Simulation summary

When Na2NbSe3 (space group C2/m) is calculated with r2SCAN+rVV10, the volume is 22.4 Å³/atom.

We ran r2SCAN+rVV10 on SnBi2Sb2 (space group R-3m) and found that its volume is 30.7 Å³/atom.

We ran r2SCAN+rVV10 on AuSi2P3 (space group Cc) and found that its volume is 18.9 Å³/atom.

We ran r2SCAN+rVV10 on PbSn2PoTe2 (space group I4/mmm) and found that its volume is 33.3 Å³/atom.

We ran r2SCAN on YThB5 (space group C2/c) and found that its volume is 13.1 Å³/atom.

In the lab, LiO2 (Fm-3m) shows a volume of 8.59 Å³/atom (diffraction). When LiO2 (space group Cccm) is calculated with r2SCAN, the volume is 11.6 Å³/atom.

When SbSe (space group P-3m1) is calculated with vdW-DF-cx, the volume is 27.2 Å³/atom.

Experimentally, KF (Fm-3m) has a volume of 19.11 Å³/atom (diffraction). We ran r2SCAN on KF (potassium fluoride) (space group P6_3/mmc) and found that its volume is 18.7 Å³/atom.

When SrAuHg4 (space group P-6) is calculated with r2SCAN, the volume is 25.4 Å³/atom.

In experiments on Ta2S (Pbcm), the volume is 17.35 Å³/atom (diffraction). We ran optB86b-vdW on Ta2S (space group P6_3/mmc) and found that its volume is 16.4 Å³/atom.

We ran r2SCAN+rVV10 on VWSe2S2 (space group P-6m2) and found that its volume is 19.2 Å³/atom.

We ran r2SCAN on TiNi4H (space group Cmmm) and found that its volume is 9.7 Å³/atom.